compound  space group  case  theory  computed smallest direct gap [eV]  experiment
Ca2ZrSnO6  Fm-3m  -  DFT (PBEsol)  3.702  -
anatase-type ZrO2  I41/amd  -  HSE06@PBE  6.100  ZrO2 (monoclinic, P21/c): smallest direct gap = 5.3 eV (electron energy loss spectroscopy)
h-boron nitride  P6_3/mmc, #194  -2.4% strain along [11-20], no Poisson relaxation  HSE06@PBE  4.932  BN (hexagonal layered, P63/mmc): smallest direct gap = 6.36 eV (film, 300 K, photocurrent excitation spectroscopy)
Sr2MgWO6  I4/m  +2% biaxial strain in the (001) plane, other dimensions held  HSE06@PBE  4.751  unstrained Sr2MgWO6 (I4/m): optical gap = 3.6 eV (onset of absorption, approximate)
normal spinel magnesium orthotitanate  -  P = 10 GPa  hybrid DFT (HSE06)  6.517  -
YAgF4  R-3m, #166  cell parameters taken from ScAgF4  optB88-vdW  2.346  -
boron suboxide (B6O)  R-3m, #166  -3% uniaxial deformation along [0001]  SCAN  2.206  -
Ge2SnSe2Te  Imm2, #44  +4.5% shear, axes [001] and [100]  rev-vdW-DF2  0.482  -